We ran PBEsol on Al6BAs7 (R3m) and found that its atomic volume is 21.6 Å³ per atom.

We ran HSE06 on MgLaPt (C2/m) (at 2 GPa) and found that its DOS within ~0.2 eV of E_F is 0.465 states/eV per atom.

We ran HSE06+D3 on SnSiSSe3 (P21/m) and found that its mean distance d_avg of the 6 nearest atoms from the Si site is 2.447 Å.

We ran HSE06 on SnPt2Zr (P42/mmc) and found that its ΔH_f is -0.80 eV atom⁻¹.

Experimentally, LaSb2 (Cmce) has a formation enthalpy of -276 kJ/mol, or -0.954 eV/atom (300 K, direct-reaction isoperibol calorimetry). We ran r2SCAN on LaSb2 (P4/nmm) (remark: doubtful: it relaxed to a cell whose proportions differ from the given one's by over 8%) and found that its ΔH_f is -0.90 eV atom⁻¹.

We ran HSEsol on Ga2Ca2O5 (Ima2) (under uniaxial strain of +2.4% in the [010] direction, other dimensions fixed) and found that its theoretical minimum vertical band gap is 3.582 eV and its median ħω of optical transitions is 10.53 eV.

When Y6Mg2N (Fm-3m) (under biaxial strain of -1.6% in the (001) plane) is calculated with PBEsol+D3(BJ), the atomic volume is 24.3 Å³ per atom.

We ran PET-OMAD-S (machine-learned potential) on WV3Ta2 (R-3m) and found that its bulk elastic modulus is 200 GPa.

We ran LDA on AlAg2AuSc4 (R-3m) (using the Sc4AuAg2In cell parameters) and found that its DOS within ~0.2 eV of E_F is 0.921 states/eV per atom.

When ZrMnPt2 (I-4m2) (spins up-up-down) is calculated with r2SCAN, the DOS within ~0.4 eV of E_F is 0.449 states/eV per atom, the spin polarization ratio near the Fermi energy is -6.53 %, the largest on-site spin moment is 4.022 μ_B and the relative total energy (ferromagnetic start = 0) is 79.21 meV per Mn atom.

We ran HSE06 on CoMg4STe4 (I-4) (remark: doubtful: it includes the strain energy of another functional's geometry) and found that its ΔH_f is -1.01 eV atom⁻¹.

When Y2IrPd3 (R-3m) (at 4 GPa) is calculated with HISS, the theoretical energy band gap is 0.00 eV.

When CuLa2P2O (C2/m) (under biaxial strain of -0.5% in the (001) plane) is calculated with HSE06, the theoretical energy band gap is 0.31 eV.

We ran BEEF-vdW on Ag2PtTi (P21/m) (remark: doubtful: it includes the strain energy of another functional's geometry) and found that its ΔH_f is -0.26 eV atom⁻¹.

We ran PBEsol on Al3Rh4Sc (R-3m) (using the ScRh4Ga3 cell parameters) and found that its elastic stiffness c33 is 328.1 GPa, its elastic stiffness c44 is 91.39 GPa, its Voigt-Reuss-Hill Poisson ratio ν_VRH is 0.284, its longitudinal wave speed c_L in a polycrystal is 6.267 km s⁻¹, its isotropic aggregate V_S is 3.442 km s⁻¹ and its Θ_D (elastic) is 474.4 K.

When AmP (R-3m) is calculated with SCAN+rVV10 (remark: not the ground state), the DOS within ~0.4 eV of E_F is 1.915 states/eV per atom and the largest on-site spin moment is 6.323 μ_B.

We ran r2SCAN on Ag2CdZrSSe3 (Amm2) and found that its atomic volume is 27.3 Å³ per atom.

We ran r²SCAN+rVV10 on Ga2CoS4 (P-3m1) and found that its elastic stiffness c13 is 15.53 GPa, its elastic stiffness c33 is 54.57 GPa, its elastic stiffness c44 is 9.56 GPa, its largest on-site spin moment is 1.073 μ_B and its Voigt-Reuss-Hill Poisson ratio ν_VRH is 0.323.

We ran HSE06 on In6AsP5 (P31m) (+4.5% shear, axes [11-20] and [1-100]) and found that its mean nearest-neighbor separation is 2.551 Å, its shortest P–neighbor distance in the first coordination shell is 2.536 Å and its maximum first-shell bond length around phosphorus is 2.576 Å.

When CuRhTi4 (Cmmm) is calculated with r2SCAN, the reflectivity at 589 nm is 63.10 %, the optical constant n at 589 nm is 3.410, the k at 589 nm is 4.186, the optical constant n at 193 nm is 1.072 and the k at 193 nm is 2.353.

We ran PET-MAD-S 1.6 (machine-learned potential) on Hf2CAs (P63/mmc) (under biaxial strain of +1% in the (0001) plane) and found that its strain energy per atom is 2.876 meV/atom and its mean in-plane stress σ_∥ (positive = tensile) is 2.889 GPa.

When Ga4Al3N3Sb4 (R3m) is calculated with PBEsol, the DOS within ~0.4 eV of E_F is 0.333 states/eV per atom.

We ran PET-OMat-S (machine-learned potential) on Zr2N2Te (Immm) (under biaxial strain of +1% in the (001) plane) and found that its strain energy per atom is 2.885 meV/atom and its mean in-plane stress σ_∥ (positive = tensile) is 2.308 GPa.

When Sc2TiVO6 (R3) is calculated with r²SCAN+rVV10 (remark: not the ground state), the largest on-site spin moment is 2.078 μ_B.

When PdRh4Si2 (R-3m) is calculated with r2SCAN, the DOS within ~0.2 eV of E_F is 0.536 states/eV per atom, the G_H is 46.93 GPa, the E_Hill is 130.4 GPa, the elastic stiffness c11 is 298.4 GPa, the elastic stiffness c12 is 241.8 GPa and the elastic stiffness c13 is 173.3 GPa.

When La3Co2NiSn3 (P-62m) is calculated with PBEsol, the bulk elastic modulus is 94 GPa.

When CdHgSTe (P3m1) is calculated with r2SCAN (remark: without LO-TO splitting), the ω_max(Γ) is 235 cm^-1.

When PtMo2NbTe8 (P2/m) is calculated with rev-vdW-DF2, the atomic volume is 26.3 Å³ per atom.

We ran MACE-MPA-0 (machine-learned potential) on Zr2TiN (Immm) and found that its atomic volume is 17.2 Å³ per atom.

We ran TM on PtPdFeMg (Pmma) (75% unlike-species pairs, Pmma ordering) (remark: doubtful: it includes the strain energy of another functional's geometry) and found that its total-energy difference E − E(ordered Pmmm) is -2.587 meV/atom.

In the lab, unstrained Co2MnGe (Fm-3m) shows an ordered moment of 3.25 μB (for Mn, XMCD). When Co2MnGe (Fm-3m) (under biaxial strain of +1.6% in the (001) plane) is calculated with TASK (remark: doubtful: the run may have ended in a false, metastable or unconverged electronic or spin state), the DOS within ~0.2 eV of E_F is 0.487 states/eV per atom, the average electron speed at the Fermi level is 4.326 10⁵ m/s, the spin polarization ratio near the Fermi energy is -3.26 % and the largest on-site spin moment is 3.533 μ_B.

When CS2 (Cmce) (at 0.5 GPa) is calculated with LDA, the atomic volume is 21.0 Å³ per atom.